- hexagonal TiReS2Se2 (space group P-6m2): LDA magnetic moment per atom 0.0 μB/atom
- orthorhombic trimanganese carbide (Mn3C) (space group Pnma): rSCAN electronic DOS in a window of about ±0.4 eV centered on the Fermi energy 1.108 states/eV per atom
- monoclinic Tb2FeAlO6 (space group P2_1/c): PBE+U cell volume per atom 11 Å3/atom
- MgSiSe3, free-standing 2D crystal: r²SCAN+SOC (remark: doubtful) work function φ 6.5 eV
- orthorhombic VTiSi2 (space group Cmmm): MS2 cell volume per atom 14 Å3/atom
- cubic TiNbFe4 (space group F-43m), on the lattice of ZrNbFe4: PBE (remark: doubtful) mean nearest-neighbor separation 2.583 angstrom, mean Ti-site bond distance (CN = 16) 2.898 angstrom
- TaSbO5 (space group Amm2), -2.4% uniaxial strain along [010]: PBEsol average electron effective mass 0.48 m_0
- tetragonal CaCo2B2O6 (space group I4cm): r2SCAN maximum spin magnetic moment on a single atom 2.610 Bohr magnetons
- 2H-barium manganite (space group P6_3/mmc): r2SCAN maximum spin magnetic moment on a single atom 2.810 Bohr magnetons [experimental value: ordered moment = 1.31 μB (for Mn, 1.7 K, neutron powder diffraction)]
- cubic Fe21In2P6 (space group Fm-3m): PBE magnetic moment per atom 1.4 μB/atom
- orthorhombic Ag8S (space group Immm): rev-vdW-DF2 electronic DOS in a window of about ±0.2 eV centered on the Fermi energy 0.176 states/eV per atom
- monoclinic CaGa2As2 (space group P2_1/c): PBEsol cell volume per atom 22 Å3/atom